{"formula": "Co2Ni2AsP", "sg": "Imma", "xc": "HSE03", "volume [Å³ per atom]": 11}
{"formula": "tetragonal LaAg₄Al₂", "sg": "No. 139", "xc": "rMS-RPBEl", "volume [Å³ per atom]": 19}
{"formula": "zinc-blende AlP", "sg": "F-43m", "case": "+3% biaxial strain in the (111) plane", "xc": "GFN1-xTB (tight binding)", "volume [Å³ per atom]": 22}
{"formula": "Sr2CdP2", "sg": "P3m1", "xc": "DFT (r2SCAN)", "volume [Å³ per atom]": 29}
{"formula": "monoclinic HfO2", "sg": "P21/c", "xc": "PET-OMAD-S (machine-learned potential)", "volume [Å³ per atom]": 11, "measured": "volume = 11.53 Å³/atom (diffraction)"}
{"formula": "rhombohedral CdYAsSe", "sg": "No. 160", "xc": "vdW-DF-cx", "volume [Å³ per atom]": 31}
{"formula": "orthorhombic TiTaCo₂Si₂", "sg": "No. 38", "xc": "hybrid DFT (HSE06)", "volume [Å³ per atom]": 13}
{"formula": "trigonal HfSSe", "sg": "No. 156", "xc": "r2SCAN+D3(BJ)", "volume [Å³ per atom]": 24}
{"formula": "rhombohedral cesium iodate (CsIO₃)", "sg": "No. 160", "xc": "SevenNet-l3i5+D3(BJ) (machine-learned potential)", "volume [Å³ per atom]": 21, "measured": "volume = 20.37 Å³/atom (296 K, diffraction)"}
{"formula": "Ba2ZrSnO6", "sg": "Fm-3m", "case": "at 6 GPa", "xc": "MS-B86bl", "volume [Å³ per atom]": 14}
{"formula": "In5Ga2P5As2", "sg": "R3m", "xc": "r2SCAN+D3(BJ)-ATM", "volume [Å³ per atom]": 25}
{"formula": "orthorhombic La₂Sc₃P₄As", "sg": "No. 44", "xc": "DFT (PBEsol)", "volume [Å³ per atom]": 22}